Simulation summary

Q: What does BLYP give for the (100) surface of KNi2Se2 (I4/mmm) (7.8 Å film)?
A: The specific surface energy is 0.30 J/m^2.

Task: estimate the HSE06@PBE result for a sheet of WMoS<sub>2</sub>Se<sub>2</sub> (Cm) (2-layer stack) (remark: doubtful).
Answer: ionization potential 5.34 eV

Q: What does PBEsol give for W at the Mo position in Ti3MoCN3 (Amm2) (1 in 4)?
A: The ΔE<sub>sub</sub> is 0.27 eV.

Q: What does r²SCAN+D3(BJ) give for an antifluorite magnesium silicide(110) slab (thickness t = 6.7 Å) (remark: doubtful: the gap is so narrow that the bands may be crossed or inverted)?
A: The computed electronic band gap is 0.11 eV.
Experiment gives bulk Mg2Si (cubic, Fm-3m) a band gap of 0.77 eV.

Task: estimate the PBEsol result for a RhCuAl<sub>4</sub>(100) slab (I422) (thickness t = 12.0 Å) (remark: doubtful).
Answer: specific surface energy 1.74 J/m^2

Q: What does HSE06 give for GeSb2Se4 (R3m) (remark: doubtful: the step to a band edge, which was taken from another method's bands, may not hold here)?
A: The computed electronic band gap is 0.34 eV.

Task: estimate the PBEsol result for the (001) facet of MnSe (manganese selenide) (Fm-3m) (thickness t = 5.2 Å) (remark: not the ground state).
Answer: density of states within about 0.2 eV of the Fermi energy 0.505 states/eV per atom, spin polarization near E<sub>F</sub> -19.36 % and maximum local spin moment 4.071 Bohr magnetons

Task: estimate the PBEsol+D3(BJ) result for a (0001) film of Ag (about 7 Å thick, with In for the outermost Ag).
Answer: computed electronic band gap 0.00 eV

Task: estimate the PBEsol result for a Zr<sub>4</sub>CrN<sub>5</sub>(010) slab (Immm) (thickness t = 6.8 Å).
Answer: net magnetization 0.26 μB per atom

Q: What does PBEsol give for a CoNiGeSi(001) slab (P2<sub>1</sub>) (thickness t = 13.8 Å)?
A: The density of states within about 0.2 eV of the Fermi energy is 0.497 states/eV per atom.

Q: What does MACE-MPA-0+D3(BJ) (machine-learned potential) give for ZnSnAsP (Cc)?
A: The volume per atom is 23.8 Å³/atom.

Q: What does PBE give for a sheet of VS2 (P-3m1) (2 layers)?
A: The workfunction is 5.50 eV.

Q: What does optB88-vdW give for a (001) film of FeCo2 (about 8 Å thick ({0001} on the underlying hexagonal axes), with Mn for the outermost Fe)?
A: The net magnetization is 2.00 μB per atom.

Task: estimate the PBE result for AgAu<sub>2</sub> (Immm).
Answer: density of states within about 0.2 eV of the Fermi energy 0.258 states/eV per atom and average Fermi velocity 12.25 10⁵ m/s

Task: estimate the r2SCAN result for an alpha-quartz germanium dioxide(0001) slab (thickness t = 9.6 Å).
Answer: electron affinity 4.80 eV

Q: What does PBE give for a neutral vacant O site in TiFeO<sub>3</sub> (R3c) (periodic cell with 40 atoms)?
A: The computed HOMO-LUMO energy gap ΔE<sub>HL</sub> is 0.000 eV.

Task: estimate the PBE result for the (11-20) surface of MnTe (P63/mmc) (6.3 Å film) (remark: not the ground state).
Answer: net magnetization 2.05 μB per atom

Q: What does LAK give for a sheet of PtS<sub>2</sub> (platinum disulfide) (P-3m1) (2-layer stack)?
A: The computed electronic band gap is 1.14 eV.
Experimentally, PtS2 (P-3m1) has an optical gap of 1.6 eV (nanostructure, 1 layer).

Task: estimate the HSE06@PBE result for a sheet of Sb<sub>3</sub>Ga<sub>3</sub>Se<sub>6</sub>Te<sub>2</sub>S (remark: doubtful).
Answer: ionization potential 4.79 eV

Q: What does RPBE give for P substituting for Se (next to 1 Mg and 3 Zn) in MgZnSe2 (P3m1) (under -0.8% of biaxial strain in the (0001) plane, 1 in 18)?
A: The computed widest gap in the density of states around E<sub>F</sub> is 1.827 eV and the computed HOMO-LUMO energy gap ΔE<sub>HL</sub> is 0.000 eV.

Q: What does PBEsol give for an InCu<sub>3</sub>O<sub>2</sub>(0001) slab (R-3m) (thickness t = 13.0 Å)?
A: The ionization potential is 4.36 eV.

Q: What does PW91 give for MgZnO2 (P4/mmm)?
A: The energy relative to the composition-weighted average of MgO and ZnO in their Fm-3m forms is -7.421 meV per atom.

Task: estimate the PBE result for a HfZrRu<sub>2</sub>Sb<sub>2</sub>(11-20) slab (R3m) (thickness t = 6.6 Å) (remark: doubtful: the cell's symmetry or starting geometry may have kept it from a lower structure).
Answer: density of states within about 0.2 eV of the Fermi energy 1.176 states/eV per atom

Task: estimate the PBE result for Ag<sub>2</sub>F (silver subfluoride) (P-3m1) (remark: doubtful: it includes the strain energy of another functional's geometry).
Answer: formation energy -0.62 eV per atom
Experimentally, it has a formation enthalpy of -211 kJ/mol (298.15 K).

Q: What does PET-MAD-S 1.6 (machine-learned potential) give for a neutral vacant Si site (next to 4 Hf, 2 Si and 3 Zr) in HfZrSi<sub>2</sub> (Pmn2<sub>1</sub>) (32-atom cell, chemical potentials of the pure elements)?
A: The formation enthalpy is 2.41 eV.

Task: estimate the PBEsol result for an In substitutional on Sn (site 2 of 2) in Ag<sub>5</sub>CuSn<sub>2</sub> (Pm) (substitution level 1/8).
Answer: cell length a 5.022 Å, lattice constant b 4.674 Å, c lattice constant 5.941 Å, average of the 12 shortest interatomic distances from the doping site 2.906 Å and relative change in volume per atom -0.315 %

Q: What does LDA give for a Mg<sub>5</sub>ZnO<sub>6</sub>(010) slab (Cmmm) (thickness t = 6.3 Å) (remark: doubtful: it includes the strain energy of another functional's geometry)?
A: The specific surface energy is 1.17 J/m^2.

Q: What does PBEsol give for a (001) film of Ni<sub>2</sub>GeSi (approximately 12 Å thick, indexed in the unit cell of the ordered structure)?
A: The workfunction is 4.52 eV.

Task: estimate the PET-OMat-S (machine-learned potential) result for the (010) surface of CrAlB3 (Cm) (5.9 Å film).
Answer: specific surface energy 2.31 J/m^2

Task: estimate the PBEsol result for NiAg2Al5 (Pmm2) (remark: without LO-TO splitting).
Answer: highest phonon wavenumber at q = 0 (without LO–TO splitting) 340 cm^-1

Q: What does optB86b-vdW give for TiSe (titanium monoselenide) (Pnma) (remark: doubtful: it includes the strain energy of another functional's geometry)?
A: The formation energy is -1.18 eV per atom.
When TiSe (phase not stated) is measured, the formation enthalpy is -222 kJ/mol, or -1.15 eV/atom (298.15 K, provisional value, uncertainty 42 kJ/mol, phase homogeneity range uncertain, calorimetry).

Q: What does revPBE+D3 give for Ga<sub>3</sub>AlN<sub>4</sub> (P3m1)?
A: The computed widest gap in the density of states around E<sub>F</sub> is 2.263 eV and the computed HOMO-LUMO energy gap ΔE<sub>HL</sub> is 2.263 eV.
As measured, Al0.25Ga0.75N (alloy, amorphous) has an optical gap of 4.1 eV (film, from transmission cutoff near 300 nm, UV-visible transmission).